DFT results

mBEEF predicts that SrCaZn [P4/nmm, tetragonal] has a volume of 37 Å³ per atom. PET-OMat-S (machine-learned potential) predicts that MoRu<sub>4</sub>Co [R3, rhombohedral] ((0001)-plane biaxial strain: +0.8%) has a volume of 14 Å³ per atom. DFT-LDA predicts that VNICl<sub>3</sub> [P-1, triclinic] has a volume of 24 Å³ per atom. rev-vdW-DF2 gives Pb<sub>3</sub>Sn<sub>3</sub>S<sub>2</sub>Se<sub>4</sub> [P-3m1, trigonal] a volume of 28 Å³ per atom. SevenNet-0 (machine-learned potential) gives Cs<sub>2</sub>RbGaF<sub>6</sub> [R-3, rhombohedral] a volume of 20 Å³ per atom. DFT-LDA predicts that GaGeTe [C2/m, monoclinic] (+2.25% strain applied along the [100] axis) has a volume of 27 Å³ per atom. r2SCAN meta-GGA gives CuAu-ordered GaAlAs2 [P-4m2] (at 4 GPa) a volume of 22 Å³ per atom. DFT (PBEsol) predicts that AgBC4N4 [P-43m] has a volume of 18 Å³ per atom. HSE06 hybrid DFT predicts that TaIr<sub>2</sub>B<sub>4</sub> [Immm, orthorhombic] has a volume of 10 Å³ per atom. HSE12s gives InGa<sub>5</sub>AlSb<sub>7</sub> [R3m, rhombohedral] a volume of 30 Å³ per atom. HSE06 hybrid DFT predicts that GaAuBi2 [R3m] (at 3 GPa) has a volume of 30 Å³ per atom. HSE06 hybrid DFT predicts that Sn<sub>4</sub>GeSe<sub>6</sub> [C2/m, monoclinic] has a volume of 27 Å³ per atom. Experiment gives unstrained CuInS2 (I-42d) a volume of 21.22 Å³/atom (diffraction). DFT-LDA predicts that CuAu-ordered CuInS<sub>2</sub> ((110)-plane biaxial strain: +3%) has a volume of 20 Å³ per atom. r²SCAN-L predicts that TiV [Pm-3m] (remark: not the ground state; doubtful) has a volume of 15 Å³ per atom. PET-OMat-S (machine-learned potential) predicts that MgZn4S3Te2 [Imm2] (+2% uniaxial strain along [100]) has a volume of 25 Å³ per atom. r²SCAN-L gives Zr4In [I4/m] a volume of 23 Å³ per atom. r2SCAN meta-GGA gives Sn<sub>4</sub>ZnTe<sub>5</sub> [I4, tetragonal] a volume of 31 Å³ per atom. DFT (PBEsol) predicts that BeHF [I2<sub>1</sub>2<sub>1</sub>2<sub>1</sub>, orthorhombic] has a volume of 11 Å³ per atom. DFT (PBEsol) predicts that ordered RbIBr<sub>0.5</sub>Cl<sub>0.5</sub> [Cm, monoclinic] has a volume of 42 Å³ per atom. HSE06 hybrid DFT gives Mg<sub>2</sub>Zr<sub>2</sub>Cd [I4/mmm, tetragonal] a volume of 22 Å³ per atom. r2SCAN meta-GGA gives HgGaAlTe<sub>2</sub>Se<sub>2</sub> [C2, monoclinic] a volume of 30 Å³ per atom. PET-OMat-S (machine-learned potential) predicts that ordered Hf<sub>0.25</sub>Zr<sub>0.25</sub>Ti<sub>0.5</sub>TaGe [Amm2, orthorhombic] (16 GPa) has a volume of 16 Å³ per atom. r²SCAN+rVV10 predicts that HfPdCuSi<sub>2</sub> [I-4m2, tetragonal] has a volume of 15 Å³ per atom. In experiments on CuZr2Sb3 (P-4m2), the volume is 22.51 Å³/atom (diffraction). r2SCAN meta-GGA predicts that CuZr<sub>2</sub>Sb<sub>3</sub> [P-4m2, tetragonal] has a volume of 22 Å³ per atom. PET-OMAD-S (machine-learned potential) predicts that Sr<sub>4</sub>Ti<sub>3</sub>O<sub>10</sub> [I4/mmm, tetragonal] has a volume of 12 Å³ per atom. DFT (PBEsol) gives KCu<sub>3</sub>O<sub>2</sub> [P2, monoclinic] a volume of 15 Å³ per atom. PET-OMat-S+D3(BJ) (machine-learned potential) gives ordered LiIn<sub>0.5</sub>Ga<sub>0.5</sub>Se<sub>2</sub> [I-4, tetragonal] a volume of 24 Å³ per atom. PET-MAD-S 1.6 (machine-learned potential) gives PdAg [C2/m, monoclinic] a volume of 16 Å³ per atom. SevenNet-0 (machine-learned potential) predicts that Ti<sub>2</sub>NbPt [Fm-3m, cubic] has a volume of 16 Å³ per atom. DFT (PBEsol) gives Ta<sub>2</sub>CO [P4/mmm, tetragonal] a volume of 11 Å³ per atom. WC gives MgCu<sub>2</sub>SiS<sub>2</sub>TeSe [P1, triclinic] a volume of 21 Å³ per atom. r2SCAN meta-GGA gives ordered SrTe<sub>0.2</sub>S<sub>0.6</sub>Se<sub>0.2</sub> [Cm, monoclinic] a volume of 30 Å³ per atom.